DFT results

LDA run on ZnHgPI (Pmm2), -1% (001) biaxial strain finished: electron band mass = 0.15 m₀
PBE run on TiVO4 (Cmmm) finished: magnetic moment per atom = 0.2 μB per atom
r2SCAN run on cobalt monohydride (CoH) (Fm-3m) finished: magnetic moment per atom = 0.7 μB per atom
PBEsol run on TaBaO3 (Pm-3m) finished: unit-cell edge length a = 4.083 angstrom, volumetric mass density = 8.937 g/cm3, average nearest-neighbor distance ⟨d_NN⟩ = 2.211 angstrom, shortest bond length from Ta to its first coordination sphere = 2.041 angstrom, longest center-to-vertex distance in the Ta coordination polyhedron = 2.041 angstrom
r2SCAN run on MoW3S7Te, atomically thin sheet, -2.4% in-plane biaxial strain (remark: doubtful) finished: conduction band minimum below the vacuum level = 3.5 eV
r2SCAN run on Cd2Ru2LaB (P4/mmm), (001) biaxial strain, ε_∥ = +4.5%, ε_⊥ = 0 finished: N(E) within ~0.2 eV of E_F = 0.574 states/eV per atom, E(ε) − E(0) = 64.17 meV per atom, ⟨σ_∥⟩ (tension positive) = 11.15 GPa
PBE run on Hf2PbSrO6 (Pmm2), +1.5% (001) biaxial strain finished: unit-cell edge length a = 4.203 angstrom, cell length b = 8.424 angstrom, c = 4.144 angstrom, volumetric mass density = 8.463 g/cm3, average nearest-neighbor distance ⟨d_NN⟩ = 2.185 angstrom, shortest bond length from Sr to its first coordination sphere = 2.782 angstrom
MACE-MPA-0+D3(BJ) (machine-learned potential) run on IrCoSi2 (P21), +3.6% biaxial strain in the (001) plane finished: E(ε) − E(0) = 33.62 meV per atom, ⟨σ_∥⟩ (tension positive) = 11.90 GPa
PBE run on GeBi2Te4, atomically thin sheet, uniaxial strain of +2% parallel to the shortest primitive vector (remark: doubtful) finished: ionization energy = 4.7 eV
BLYP run on IrAsS (Pmn21) finished: direction-averaged hole mass m_h (harmonic mean) = 0.469 m₀
BLYP run on body-centered cubic tantalum, at 2 GPa finished: bulk elastic modulus = 195 GPa [expt.: Ta (Im-3m): bulk modulus 197.8 GPa (polycrystal, ultrasonic interferometry with X-ray diffraction to 12 GPa)]
PBE+D3 run on rock-salt SiC (Fm-3m) finished: volume per atom = 8 Å3/atom [expt.: SiC (R3m): volume 10.33 Å³/atom (diffraction)]